DFT results

Q: What does BEEF-vdW give for Ba4Ru3O10 [Cmce]?
A: The elastic constant C33 is 132 GPa, the elastic constant C44 is 46.9 GPa and the elastic constant C66 is 37.7 GPa.

Task: estimate the PBE0 result for HoPO4 [I4_1/amd] (remark: the highest polar mode's).
Answer: TO phonon frequency at Γ 1077 cm⁻¹

Q: What does rVV10 give for Pb2O3 [P2_1/c]?
A: The average volume per atom is 16.2 A^3/atom.
In experiments on Pb2O3 (P21/c), the volume is 15.28 Å³/atom (diffraction).

Q: What does DFT-PBEsol give for RbSc(SeO3)2 [P6_3mc]?
A: The formation energy from the elements is -1.81 eV atom⁻¹.

Task: estimate the PBE+D3 result for monoclinic NaSbS2 [C2/c].
Answer: average volume per atom 22.8 A^3/atom
Measurements on NaSbS2 (P-1) find a volume of 23.95 Å³/atom (diffraction).

Q: What does optB86b-vdW give for CdI2-type CoI2 (remark: in its own antiferromagnetic order)?
A: The net magnetization is 0.00 μB/atom.

Q: What does vdW-DF2 give for hexagonal La2O2S?
A: The calculated minimum vertical gap between the valence and conduction bands is 2.96 eV.

Q: What does optB86b-vdW give for In4Se3 [Pnnm]?
A: The formation energy from the elements is -0.43 eV atom⁻¹.